Calculated properties

DFT-PBEsol run on ZrS2, sheet finished: electron affinity = 5.4 eV
revPBE+D3(BJ) run on InGaNAs in P3m1, (11-20) facet, 3.7 Å slab finished: ionization potential = 5.0 eV
DFT-PBEsol run on ScInO3 in R-3, (10-11) facet, 13.2 Å slab (remark: doubtful: it includes the strain energy of another functional's geometry) finished: surface energy = 1.7 J/m²
DFT (LDA) run on Mn2IrPt in C2/m, (001) facet, 4.3 Å slab (remark: not the ground state) finished: net moment = 1.7 μB per atom
DFT (LDA) run on wurtzite cadmium sulfide, (11-20) facet, 8.4 Å slab finished: calculated band gap = 2.0 eV [measured: bulk CdS (P63mc): band gap = 2.4 eV (295 K)]
DFT (LDA) run on GeSc2SeTe3 in Imm2, (010) facet, 8.7 Å slab finished: electron affinity = 4.5 eV
DFT-PBE run on HfZrN2 in P-6m2, (11-20) facet, 6.3 Å slab finished: work function = 3.8 eV
DFT-PBEsol run on Ba2LaNbO6 in C2/m, (010) facet, 9.1 Å slab finished: mean distance to the nearest neighbour = 2.148 Å, distance between the film's outermost nuclei = 8.504 Å, shortest distance between two atoms = 1.850 Å
DFT-PBEsol run on alpha-gallium fluoride, F_i (q = 0), 32-atom supercell finished: largest shift of a host atom = 0.386 Å
rev-vdW-DF2 run on boron nitride in Fmm2, free-standing 2D crystal, 3-layer-thick film finished: ionization potential = 5.9 eV
AM05 run on CSi11 in Pmm2 finished: volume = 18 Å³ per atom
DFT-PBE run on Nb3Sn in Pm-3m finished: energy of formation = -0.1 eV per atom [measured: NbSn0.3333 (alloy, Pm-3n): formation enthalpy = -0.1678 eV/atom (298 K, Knudsen effusion mass spectrometry at high temperature)]
LDA+SOC run on BaTaS3, (10-10) film, about 12 Å thick, with Te for the outermost S (remark: doubtful) finished: density of states within about 0.2 eV of the Fermi level = 0.344 states/eV per atom
DFT-PBEsol run on Ga4Sb3P in P-43m, Te_Sb, 16.7% Te-doped (remark: doubtful) finished: density of states within about 0.4 eV of the Fermi level = 0.202 states/eV per atom
DFT-PBE run on Hf3Zr in Pmm2, V_Hf (q = 0) (site 3 of 3), in the hafnium-rich limit, using a cell of 32 atoms (remark: doubtful: it includes the strain energy of another functional's geometry) finished: defect formation energy = 1.9 eV
DFT-r2SCAN run on In2NAs in R3m, (11-20) facet, 7.7 Å slab (remark: doubtful: it includes the strain energy of another functional's geometry) finished: surface energy = 0.4 J/m²
DFT (LDA) run on TaMoSe4 in Cm, V_Se (q = 0) (site 1 of 4), 36-atom supercell finished: density of states within about 0.4 eV of the Fermi level = 0.453 states/eV per atom
rigid-ion Morse (force field) run on ilmenite-type magnesium metastannate, (0001) facet, 9.3 Å slab finished: surface energy = 1.0 J/m²
DFT-PBEsol run on TaNbRu2 in P4/mmm, (110) facet, 6.5 Å slab (remark: doubtful: it includes the strain energy of another functional's geometry) finished: surface energy = 2.7 J/m²
DFT-PBEsol run on WMo3C4 in Imm2, (100) surface, 5.8 Å film finished: work function = 4.4 eV
DFT-r2SCAN run on LaYO3 in P3m1, (11-20) surface, 7.6 Å film finished: calculated smallest direct gap = 3.626 eV
PBE+D3(BJ) run on Si2CSn in Pmn21 finished: volume = 18 Å³ per atom
PBE+D3(BJ) run on SnPt2Se6 in P-3m1, S substituting for Se (site 2 of 3), 1 in 24 finished: lattice constant a = 3.789 Å, lattice constant c = 15.60 Å, mean distance from the doped site to its 3 nearest neighbours = 2.612 Å, change in volume per atom = -0.394 %
DFT-r2SCAN run on rock-salt PbSe in Fm-3m, (110) surface, 8.6 Å film finished: ionization potential = 4.8 eV
PET-OMat-S (machine-learned potential) run on TaNb3AsP3 in Cm finished: lowest optical phonon at the zone centre (negative if imaginary) = 133.5 cm⁻¹
DFT-PBEsol run on CaF2-type cobalt disilicide, (110) facet, 9.4 Å slab finished: work function = 5.0 eV [measured: CoSi2 (Fm-3m): work function = 4.4 eV (approximate mid-value of reported values)]
PBE+U run on delafossite copper indium oxide in R-3m, Sn_In, site fraction 1/7 finished: calculated widest gap near the Fermi level = 0.230 eV, calculated gap between filled and empty levels = 0.000 eV
DFT-PBE run on SnSi4C5 in Cm, V_C (q = 0) (site 3 of 5), 30-atom supercell, elemental reference states (remark: doubtful: it includes the strain energy of another functional's geometry) finished: defect formation energy = 4.5 eV
revPBE run on HfNi4As2, (001) slab, approximately 8 Å thick, indexed in the unit cell of the ordered structure finished: density of states within about 0.2 eV of the Fermi level = 0.855 states/eV per atom
SevenNet-l3i5 (machine-learned potential) run on MgZn3O4 in P3m1, V_Mg (q = 0), 32-atom supercell, elemental reference states finished: defect formation energy = 7.9 eV
r²SCAN+D3(BJ)-ATM run on cubic Laves phase yttrium dialuminide, O_i (q = 0), 48-atom supercell (remark: doubtful: the average over energy may be far from the value at the Fermi level itself, and can even change the other way) finished: density of states within about 0.4 eV of the Fermi level = 0.429 states/eV per atom
DFT (LDA) run on ThIrGa in P31m, Ag_Ir (next to 3 Ga and 6 Th), site fraction 1/9 (remark: doubtful: it includes the strain energy of another functional's geometry) finished: substitution energy = 1.7 eV